{"formula": "Ag2AlGaO4", "sg": "#12", "xc": "MACE-MPA-0 (machine-learned potential)", "GH [GPa]": 61.72, "modulus of elasticity (Hill average) [GPa]": 162.5, "c11 [GPa]": 241.5, "c12 [GPa]": 86.47, "c13 [GPa]": 67.08, "c33 [GPa]": 439.3}
{"formula": "SrLi2Pt", "sg": "Cmcm", "xc": "PET-OMat-S (machine-learned potential)", "remark": "without LO-TO splitting", "highest optical phonon frequency at Γ [cm^-1]": 386}
{"formula": "La3Au3Bi2AsH3", "sg": "#146", "xc": "PET-MAD-S 1.6 (machine-learned potential)", "formation enthalpy [eV atom⁻¹]": -0.73}
{"formula": "Au4MnTe4", "sg": "#121", "xc": "PBEsol+DMFT", "maximum PM-phase persistent d-shell moment [μ_B]": 4.053, "max. d-shell μ_inst [μ_B]": 4.128}
{"formula": "Sc2PdSi2", "sg": "#12", "case": "-1.2% uniaxial strain along [001]", "xc": "DFT-r2SCAN", "theoretical band gap [eV]": 0.00}
{"formula": "ordered Hf0.5Zr0.5Mn2", "sg": "#216", "case": "spins up-up-down-down", "xc": "DFT (LDA)", "density of states within about 0.2 eV of the Fermi energy [states/eV per atom]": 1.698, "E − E(FM start) [meV per Mn atom]": 9.605}
{"formula": "ordered Bi2S1.5Te1.5", "sg": "#160", "lab value": "Bi2S1.5Te1.5 (alloy, R-3m): band gap = 0.2 eV (ARPES at 10-80 K)", "xc": "r2SCAN+D3(BJ)", "theoretical band gap [eV]": 0.55}
{"formula": "Ge4SeSTe2", "sg": "#82", "xc": "DFT-r2SCAN", "density of states within about 0.2 eV of the Fermi energy [states/eV per atom]": 0.362}
{"formula": "Sr2Mg2SiGe", "sg": "#46", "xc": "PET-OMAD-S (machine-learned potential)", "cell volume per atom [Å³/atom]": 25.3}
{"formula": "SrCdYTaO6", "sg": "#216", "case": "on the lattice of SrMgYTaO6", "xc": "B3LYP", "theoretical band gap [eV]": 3.40}
{"formula": "Co5SnAs2", "sg": "#71", "xc": "DFT-HSE06", "density of states within about 0.2 eV of the Fermi energy [states/eV per atom]": 0.276, "spin polarization P close to the Fermi level [%]": -5.44, "max. atomic spin moment ms [μ_B]": 2.065}
{"formula": "NaCu2LaAs2", "sg": "P-3m1", "case": "on the lattice of NaCu2LaP2", "xc": "optB88-vdW", "theoretical band gap [eV]": 0.00}